First-principles data

PET-OMat-S (machine-learned potential) run on hexagonal AlCoHf in P-62m, hexagonal finished: B0 = 146 GPa
EAM (force field) run on monoclinic Au8Pd3 in C2/m, monoclinic finished: B0 = 173 GPa
DFT (PBEsol) run on cubic Ag2Pd6B in Fm-3m, cubic finished: B0 = 176 GPa
SevenNet-l3i5 (machine-learned potential) run on Cs2AlF5 in P4/mmm finished: B0 = 23 GPa
DFT (r2SCAN) run on K4I3Cl in Pm-3m finished: B0 = 13 GPa
EAM (force field) run on Co2NiPd5 in P2/m finished: B0 = 188 GPa
DFT (r2SCAN) run on Ba2AuP in I4/mmm finished: B0 = 41 GPa
MACE-MPA-0 (machine-learned potential) run on TlSbO4 in Cmmm finished: B0 = 118 GPa
MACE-MPA-0 (machine-learned potential) run on Cs3RbRhO4 in Cm finished: B0 = 22 GPa
vdW-DF3-opt1 run on orthorhombic aluminum arsenate in Cmmm, orthorhombic finished: B0 = 220 GPa; vs experiment: AlAsO4 (low-quartz type, P3121): bulk modulus = 36 GPa (single crystal, single-crystal X-ray diffraction in diamond-anvil cell)
DFT (r2SCAN) run on pyrite-type palladium diselenide (remark: doubtful: differences from other cells or methods may come from unequal k-meshes, smearings or other settings) finished: B0 = 91 GPa
PET-OMat-S (machine-learned potential) run on monoclinic CuNi5Co4 in Cm, monoclinic finished: B0 = 191 GPa
DFT (PBEsol) run on monoclinic PtTa2Ge2 in C2/m, monoclinic finished: B0 = 188 GPa
DFT (PBEsol) run on cubic IrMnMoSi in F-43m, cubic finished: B0 = 268 GPa
DFT (PBEsol) run on monoclinic W2Ti2C3 in C2/m, monoclinic finished: B0 = 268 GPa
DFT (PBEsol) run on tetragonal Ga4V2Zr in I4/mmm, tetragonal finished: B0 = 147 GPa
MACE-MPA-0 (machine-learned potential) run on orthorhombic Sn2PbCaTe2S2 in Imma, orthorhombic finished: B0 = 43 GPa
DFT (PBEsol) run on tetragonal AuZr2HfN in P4/mmm, tetragonal finished: B0 = 178 GPa
PET-OMat-S (machine-learned potential) run on orthorhombic Co5Cr3 in Cmmm, orthorhombic finished: B0 = 216 GPa
DFT (PBEsol) run on trigonal Ag2LaLiP2 in P-3m1, trigonal finished: B0 = 88 GPa
DFT (PBEsol) run on LaZr2Ga2 in I4/mmm finished: B0 = 85 GPa
DFT (r2SCAN) run on monoclinic In2Ag2STe2Se in C2, monoclinic finished: B0 = 43 GPa
DFT (PBEsol) run on tetragonal FeTaZr2 in P4mm, tetragonal finished: B0 = 138 GPa
PET-MAD-S 1.6+D3(BJ) (machine-learned potential) run on monoclinic Te2BiAsCl2 in Cm, monoclinic finished: B0 = 21 GPa